At the PET-OMAD-S+D3(BJ) (machine-learned potential) level, SnGeSiN4 (space group Pm) shows an E_form of -0.43 eV/atom.

According to PBE, MgVPBr (space group P4/mmm) has a largest single-site spin moment (m_max) of 2.470 Bohr magnetons.

According to PBEsol, ordered ZnTe0.5Se0.5 (space group R-3m) has a D(E) averaged from about 0.2 eV below to about 0.2 eV above EF of 0.314 states/eV per atom and a ⟨vF⟩ of 6.285 10⁵ m/s.

According to PET-OMat-S (machine-learned potential), Pb6S5Se (space group P-3m1) has a Hill-averaged shear modulus GH of 25.76 GPa, a Hill Young's modulus EH of 65.56 GPa, an elastic modulus C11 of 80.30 GPa, an elastic modulus C12 of 25.42 GPa, an elastic modulus C13 of 38.03 GPa and an elastic modulus C33 of 68.96 GPa.

At the PBEsol level, MgVAsO6 (space group Cm) (at a pressure of 3 GPa) (remark: doubtful) shows a harmonic average of the effective mass of holes over crystal directions of 3.195 m₀.

At the PET-OMat-S (machine-learned potential) level, Ge3Sn3N8 (space group P-6) shows an elastic modulus C44 of 43.37 GPa, a Poisson's ratio (Voigt–Reuss–Hill average) of 0.269, an empirical Vickers hardness estimate of 7.661 GPa, a longitudinal wave velocity of the polycrystalline aggregate of 5.380 km s⁻¹, a speed of sound (shear waves, polycrystal) of 3.023 km s⁻¹ and a θD from elastic constants of 409.2 K.

Measurements on BaGa2H2 (P-3m1) find a volume of 17.40 Å³/atom (diffraction). At the PBE level, BaGa2H2 (space group P-3m1) shows a volume of 18.0 Å³/atom.

According to PET-OMat-S (machine-learned potential), VMoN2 (space group P-6m2) has a volume of 9.4 Å³/atom.

In experiments on unstrained SnSe2 (1T layered hexagonal (trigonal), P-3m1), the band gap is 1.21 eV (77.6 K, scanning tunneling spectroscopy). According to HSE06, 1T-SnSe2 (space group P-3m1) (uniaxial [0001] strain of -2.25%, laterally clamped) has a calculated E_gap of 0.72 eV.

At the LAK level, an atomically thin sheet of AgInI2 (uniaxial strain of +1.6% parallel to the shortest primitive vector, no Poisson relaxation) shows an ionization potential of 5.73 eV.

At the PBEsol level, Cd3ZnTe4 (space group Pm) shows an E_form of -0.36 eV/atom.

According to r2SCAN, inverse perovskite Sr3PbO has a compression modulus of 47 GPa.

At the rigid-ion Morse (force field) level, MgScAlO4 (space group R3m) (+1.5% isotropic strain within the (0001) plane) shows a strain energy Es of 4.182 meV atom⁻¹ and an average in-plane stress (tensile positive) of 4.058 GPa.

According to r2SCAN+rVV10, Cr2FeRuN (space group P4/mmm) (+1% isotropic strain within the (110) plane) has a D(E) averaged from about 0.2 eV below to about 0.2 eV above EF of 1.135 states/eV per atom.

At the RPBE level, an atomically thin sheet of ScInTe3 (remark: doubtful) shows an ionization potential of 4.29 eV.

According to PBEsol, Cu2TiWO6 (space group R-3) (lattice parameters set to Cu2ZrWO6 values) has an average nearest-neighbor distance ⟨dNN⟩ of 1.985 angstrom and a mean Ti-site bond distance (CN = 6) of 2.036 angstrom.

Experiment gives SnO (P4/nmm) a smallest direct gap of 2.27 eV. At the HSE06@PBE level, SnO (space group Pmn21) shows a calculated min. direct gap of 2.550 eV.

According to PET-OMat-S (machine-learned potential), rutile VO2 (space group P42/mnm) ([100] axis strained uniaxially by -1%) has a strain energy Es of 0.533 meV atom⁻¹ and a uniaxial stress (tension positive) of -1.729 GPa.

At the PBEsol level, CdHgZn2S4 (space group P3m1) shows a harmonic average of the effective mass of holes over crystal directions of 0.405 m₀.

In the lab, unstrained AuBr (P42/ncm) shows a volume of 28.02 Å³/atom (diffraction). At the PBE+D3(BJ) level, P-AuBr (-0.8% isotropic strain within the (001) plane) shows a volume of 27.1 Å³/atom.

According to PBE, Sr2CuCrO4 (space group P4/mmm) (remark: not the ground state) has a D(E) averaged from about 0.2 eV below to about 0.2 eV above EF of 0.337 states/eV per atom, a spin polarization near the Fermi level of 67.21 % and a largest single-site spin moment (m_max) of 2.836 Bohr magnetons.

At the HSE06@PBE level, ordered LiCl0.5Br0.5 (space group Amm2) shows a calculated min. direct gap of 5.845 eV.

At the r2SCAN level, Ag3In2Sn (space group P4/mmm) ([100] axis strained uniaxially by +1.5%) shows a volume of 21.0 Å³/atom.

As measured, unstrained GaP (F-43m) has a hole mass of 0.67 m_e (300 K). At the TASK level, wurtzite GaP (space group P63mc) (-1.5% isotropic strain within the (0001) plane) shows a harmonic average of the effective mass of holes over crystal directions of 0.304 m₀.